First-principles data

Within DFT (LDA), ordered PbCdS1.5Te0.5 in P4mm (remark: doubtful: it includes the strain energy of another functional's geometry) is found to have an energy of formation of -0.40 eV/atom.

Within MACE-MPA-0 (machine-learned potential), Zr2NbN in Immm is found to have a lowest optical phonon at the zone centre (negative if imaginary) of 124.8 cm⁻¹.

C10H16N2S2 in P-1 (at 1 GPa) was studied in HSE06+D3, where its volume equals 9.1 Å³/atom.

MnCuRbTe2 in I-4m2 (-2.4% [001] uniaxial strain) was studied in DFT-PBEsol, where its net moment equals 1.00 μB/atom.

Within OFR2, ordered Sr2.5Ca0.5Hg2 in P4/mmm is found to have a density of states within about 0.2 eV of the Fermi level of 0.775 states/eV per atom.

Within DFT-PBEsol, Bi2Sn2Ca in R-3m ((10-10) plane strained biaxially by -3%) is found to have a density of states within about 0.2 eV of the Fermi level of 0.099 states/eV per atom, an energy relative to the unstrained cell of 11.69 meV/atom and a mean in-plane stress, positive in tension of -2.070 GPa.

SnGe5 in P21/m ((001) plane strained biaxially by +1.5%) was studied in DFT-PBEsol, where its volume equals 25.3 Å³/atom.

Within DFT-PBEsol, Au3Mn2 in I4/mmm (remark: without LO-TO splitting) is found to have a top optical phonon of 206 cm-1.

Within PBEsol+D3(BJ), ordered Zn0.75Hg0.25Se in Cm (remark: doubtful: it includes the strain energy of another functional's geometry) is found to have an energy of formation of -0.44 eV/atom.

Within HISS, SiTe2 in Pa-3 (+0.8% uniaxial strain along [111]) is found to have a volume of 25.2 Å³/atom.

Within DFT (LDA), VSiSe in P4/nmm is found to have a density of states within about 0.2 eV of the Fermi level of 0.596 states/eV per atom.

Within PET-OMAD-S (machine-learned potential), ordered Cu2SnSe0.5S0.5Te2 in Cm is found to have a bulk modulus of 56 GPa.

Within PBEsol+DMFT, Mn4FePtNi4 in P4mm is found to have a largest lasting moment of a d shell in the paramagnet of 3.649 μB and a largest instantaneous moment of a d shell of 3.784 μB.

Within rev-vdW-DF2, stibnite (Sb2S3) (sheared by +0.75% between the [001] and [010] axes) is found to have a hole mass (harmonic mean over directions) of 0.903 m_e, an energy relative to the unstrained cell of 0.135 meV/atom and a shear stress of 0.239 GPa.

Within DFT-PBEsol, Au2U in P6/mmm (remark: not the ground state) is found to have a volume of 19.4 Å³/atom. As measured, Au2U (P6/mmm) has a volume of 20.31 Å³/atom (diffraction).

ordered W0.5Mo0.5Ni in P4/mmm was studied in DFT (r2SCAN), where its volume equals 13.1 Å³/atom.